Calculated properties

crystal, space group, system, functional, result, experiment
Pt2AgZn, No. 47, biaxially strained by +2% in the (100) plane, PBEsol, lattice constant a 2.776 Å; lattice constant b 3.742 Å; lattice constant c 5.873 Å; density 15.34 g/cm³; mean distance to the nearest neighbour 2.721 Å; shortest distance from Pt to its first shell of neighbours 2.703 Å, -
TaSi4C5, No. 156, -, GFN1-xTB (tight binding), lowest optical phonon at the zone centre (negative if imaginary) 52.12 cm⁻¹, -
Cs2CdHgH6, No. 225, -, PBE+SOC, energy of formation -0.10 eV/atom, -
NbFeCoSi, No. 216, -1.5% uniaxial deformation along [110], PBEsol, "density of states within about 0.2 eV of the Fermi level 0.320 states/eV per atom; mean Fermi velocity 2.566 10⁵ m/s; spin polarisation near the Fermi level 82.67 %; largest spin moment on one atom 1.087 μB; energy relative to the unstrained cell 2.028 meV/atom; uniaxial stress, positive in tension -3.395 GPa", -
InBP2, No. 156, -, MACE-MPA-0 (machine-learned potential), elastic constant C44 21.80 GPa; Poisson's ratio (Hill average) 0.350; Vickers hardness (empirical estimate) 3.540 GPa; longitudinal speed of sound in a polycrystal 4.886 km/s; transverse speed of sound in a polycrystal 2.347 km/s; elastic Debye temperature 298.1 K, -
baddeleyite-type TiO2, P21/c, -, PBE, bulk modulus 122 GPa, "bulk modulus = 290 GPa (powder, high-pressure X-ray diffraction)"
Pt2AuAg, P2/m, +0.75% biaxial strain in the (001) plane, PBEsol, lattice constant a 4.869 Å; lattice constant b 2.806 Å; lattice constant c 4.923 Å; density 18.19 g/cm³; mean distance to the nearest neighbour 2.806 Å; shortest distance from Au to its first shell of neighbours 2.806 Å, -
PbCuOS, Pmmm, -, PBEsol, lowest optical phonon at the zone centre (negative if imaginary) -148.0 cm⁻¹, -